Computed values

W2PtNi (Pmm2, #25) by HSE06 -> electronic DOS in a window of about ±0.2 eV centered on the Fermi energy 0.435 states/eV per atom, mean carrier speed at the Fermi energy 5.500 10⁵ m/s
CoCuSn4 (P4/mmm) by LAK -> electronic DOS in a window of about ±0.2 eV centered on the Fermi energy 0.431 states/eV per atom
TcPd2PtO6 (Cmmm, #65) by HSE06 -> electronic DOS in a window of about ±0.2 eV centered on the Fermi energy 0.287 states/eV per atom
LaNiSb2 (P4/nmm, #129), under biaxial strain of +0.5% in the (110) plane by r²SCAN -> theoretical band gap 0.00 eV
Mg4Cu3AgSb4 (P-43m, #215) by PET-OMAD-S (machine-learned potential) -> Voigt–Reuss–Hill shear modulus 31.78 GPa, isotropic Young's modulus in the Voigt–Reuss–Hill (VRH) scheme 82.24 GPa, maximum zone-centre phonon frequency ω_max of the modelled cell 231.7 cm-1, alloy formation enthalpy from the F-43m parent compounds MgAgSb and MgCuSb 4.701 meV/atom, isotropic Poisson ratio (VRH) 0.294, longitudinal wave velocity of the polycrystalline aggregate 4.250 km s⁻¹
2H-WSe2 by r²SCAN+rVV10 -> unit-cell edge length a 3.300 Å, c-axis lattice parameter 13.15 Å, calculated density 9.155 g/cm^3, mean distance to the closest neighbouring atom 2.530 Å, average distance from Se to its 3 nearest neighbors 2.530 Å [experiment: a = 3.29, c = 12.95 Å (hexagonal), density 9.32 g/cm³]
SrAgZn2Al (Imm2, #44) by PBEsol -> longitudinal wave velocity of the polycrystalline aggregate 4.013 km s⁻¹, v_t (polycrystal) 2.011 km s⁻¹, θ_D^el 245.3 K
ordered Ta0.5Nb0.5Mo4 (Cmmm, #65), under biaxial strain of -1% in the (001) plane by BEEF-vdW -> electronic DOS in a window of about ±0.2 eV centered on the Fermi energy 0.496 states/eV per atom, energy difference ΔE with respect to the unstrained lattice 4.250 meV/atom, average in-plane stress (tensile positive) -3.984 GPa
BN (F-43m), -1.2% uniaxial strain along [001] by r²SCAN -> theoretical smallest direct gap 9.410 eV [experiment: BN (hexagonal (h-BN), P63/mmc): smallest direct gap 6.4 eV (film, 300 K, photocurrent spectroscopy)]
SrCaO4 (C2), +3% biaxial strain in the (001) plane by r²SCAN -> lowest zone-center optical phonon frequency (negative if imaginary) 131.1 cm-1, Tr(κ_L)/3 at 300 K 4.824 W/m·K, average lattice thermal conductivity of the isotopically pure crystal at 300 K 4.839 W/m·K
Lu2Mg (P63/mmc) by HSE06 -> theoretical band gap 0.00 eV
LuVO4 (P2/c, #13) by SevenNet-l3i5 (machine-learned potential) -> volume per atom 11.2 Å³ per atom [experiment: LuVO4 (I41/amd): volume 12.80 Å³/atom (298 K, diffraction)]
LiYPdGe (F-43m) by LDA -> volume per atom 16.2 Å³ per atom
CaSnTe2 (P4/mmm, #123), under biaxial strain of -4.5% in the (001) plane by LDA -> volume per atom 27.8 Å³ per atom
Mn6GaSn2Si3 (Cmmm, #65), under 4 GPa by PBEsol -> unit-cell edge length a 3.995 Å, unit-cell edge length b 11.97 Å, c-axis lattice parameter 6.217 Å, calculated density 8.057 g/cm^3, mean distance to the closest neighbouring atom 2.441 Å, minimum first-shell distance around Mn 2.365 Å
ordered AgIn0.5Ga0.5Te2 (I-4, #82), under 2 GPa by r²SCANh -> theoretical smallest direct gap 1.329 eV [experiment: AgIn0.5Ga0.5Te2 (alloy, I-42d): band gap 1.14 eV (film, optical absorption)]
ordered In0.6Al0.4P (R3m, #160) by r²SCAN -> hole conductivity effective mass (directional harmonic mean) 0.280 mₑ
KLaO2 (R3m, #160) by PBEsol -> lowest zone-center optical phonon frequency (negative if imaginary) 67.26 cm-1, orientationally averaged electronic relative permittivity ε_r,∞ 3.737, n_avg (long-wavelength limit, mean over directions) 1.933, birefringence Δn (n_e − n_o) -0.198
MgGeP2O8 (C2/m) by SevenNet-0 (machine-learned potential) -> formation energy from the elements -2.21 eV atom⁻¹
Sr2LaCu (P4mm, #99) by PET-OMat-S (machine-learned potential) -> second-order elastic constant C44 10.97 GPa, isotropic Poisson ratio (VRH) 0.272, longitudinal wave velocity of the polycrystalline aggregate 2.913 km s⁻¹, v_t (polycrystal) 1.630 km s⁻¹, θ_D^el 162.1 K
GeSi2 (P-3m1, #164), biaxially strained by +3% in the (0001) plane, cell otherwise fixed by GLLB-SC -> theoretical smallest direct gap 1.143 eV
Rb3AuSeS (R3c, #161), same cell size and shape as K3AuSeS by HSE06 -> theoretical band gap 3.37 eV
SnHg4Se2Te3 (Cm, #8) by PBEsol (remark: without LO-TO splitting) -> maximum zone-center phonon frequency (no LO-TO splitting) 180 cm-1
EuMnSbF (Pmmn), at 1.5 GPa by HSE06 -> theoretical band gap 1.17 eV
CdSnAsSb (R3m) by PBEsol+D3(BJ) -> electronic DOS in a window of about ±0.2 eV centered on the Fermi energy 0.073 states/eV per atom
Na2AgPO4 (I-42m) by MACE-MPA-0 (machine-learned potential) -> Voigt–Reuss–Hill shear modulus 17.72 GPa, isotropic Young's modulus in the Voigt–Reuss–Hill (VRH) scheme 48.37 GPa, second-order elastic constant C11 88.66 GPa, second-order elastic constant C12 52.74 GPa, second-order elastic constant C13 46.21 GPa, second-order elastic constant C33 73.24 GPa
Ti5S4 (I4/m, #87) by HSE06 -> electronic DOS in a window of about ±0.2 eV centered on the Fermi energy 0.569 states/eV per atom
LaYSbBi (Cm, #8) by PBEsol -> electronic DOS in a window of about ±0.4 eV centered on the Fermi energy 0.193 states/eV per atom
KTaO2 (P63/mmc, #194) by RPA@r²SCAN -> formation energy from the elements -2.27 eV atom⁻¹
Sr2Ni3 (Immm, #71) by PBEsol -> intrinsic resistivity at 300 K 22.3 micro-ohm cm
Ta4ZnGeC2 (P-6m2), on the lattice of V4ZnGeC2 by PBEsol -> 300 K lattice-scattering resistivity in the basal plane 23.00 micro-ohm cm, phonon resistivity ρ_ph parallel to c at T = 300 K 43.58 micro-ohm cm, electron-phonon coupling strength λ 0.530, average distance an electron travels between collisions at 300 K 4.803 nm
CsMgInBr2Cl4 (C2, #5) by DD-r²SCANH -> theoretical smallest direct gap 6.749 eV